Simulation summary

With DFT (PBEsol), we obtain for Ni2Pd2SiGe3 in Pm a shortest Pd nearest-neighbour distance of 2.374 Å and a largest Pd–ligand distance in the first coordination shell of 2.884 Å.
Calculations on B2 MgY in Pm-3m with DFT (r2SCAN) yield a cell volume per atom of 27.7 Å^3/atom. In the lab, it shows a volume of 27.37 Å³/atom (diffraction).
With DFT (PBEsol), we obtain for SiGe in P63/mmc an electronic DOS in a window of about ±0.2 eV centered on the Fermi energy of 0.367 states/eV per atom and a relative total energy (Pmma phase taken as zero) of 256.8 meV/atom.
Calculations on alpha-BiB3O6 (+2.25% biaxial strain in the (100) plane, other dimensions held) with PET-MAD-S 1.6 (machine-learned potential) (remark: doubtful: it relaxed to a cell whose proportions differ from the given one's by over 8%) yield an E_strained − E_unstrained of 4.616 meV/atom and an avg. in-plane stress (+ = tension) of 2.790 GPa.
Calculations on MgAl2 intermetallic in Cmcm (on the lattice of InAl2) with DFT (r2SCAN) yield an avg. NN distance r_NN of 2.863 Å and an average of the 12 shortest interatomic distances from the Mg site of 3.128 Å.
Calculations on W4MoN5 in P-6m2 with DFT (PBEsol) yield an E_form of -0.35 eV atom⁻¹.
With DFT (PBE), we obtain for ScAlO3 in R3c an a-axis length of 5.111 Å, a c lattice constant of 13.32 Å, a mass per unit volume of 3.964 g cm⁻³ and an avg. NN distance r_NN of 1.928 Å. Experiment gives ScAlO3 (perovskite, Pnma) a density of 4.28 g/cm³.
With WC, we obtain for NiCu4 intermetallic in C2/m an electronic DOS in a window of about ±0.2 eV centered on the Fermi energy of 0.450 states/eV per atom.